Computed values

* C6K2N6Pt (P-31m, trigonal): DFT-PBEsol hole effective mass (harmonic mean over directions) 4.272 m_e, Voigt–Reuss–Hill shear modulus 5.64 GPa, VRH Young's modulus 15.11 GPa, elastic tensor component C11 19.61 GPa, elastic tensor component C12 11.77 GPa
* lanthanum cuprate (Cmce, orthorhombic), -1.5% uniaxial strain along [010]: DFT-r2SCAN d_max from O to its first coordination shell 2.745 Å, mean strain normal to the load axis 0.539 %
* NiAgPd3Al (P-6m2): PET-OMat-S (machine-learned potential) formation enthalpy -0.2 eV atom⁻¹
* ordered SnSe0.75Te0.25 (Cmmm, orthorhombic), +1.2% biaxial strain in the (010) plane: DFT-r2SCAN elastic strain energy 3.251 meV/atom, direction-averaged in-plane stress σip (positive for tension) 1.529 GPa
* B2CNi2U (I4/mmm, tetragonal): optB86b-vdW calculated energy gap 0.0 eV
* ZnO (F-43m): DFT-r2SCAN V/N 12 Å³ per atom; vs experiment: ZnO (P63mc): volume = 11.90 Å³/atom (293 K, diffraction)
* dicalcium cuprate (Immm, orthorhombic), at 20 GPa: DFT-r2SCAN V/N 11 Å³ per atom; vs experiment: Ca2CuO3 (Immm) at ambient pressure: volume = 12.56 Å³/atom (diffraction)
* Sr12Si3GeO4 (Pm), -1.5% uniaxial strain along [001]: DFT-r2SCAN V/N 26 Å³ per atom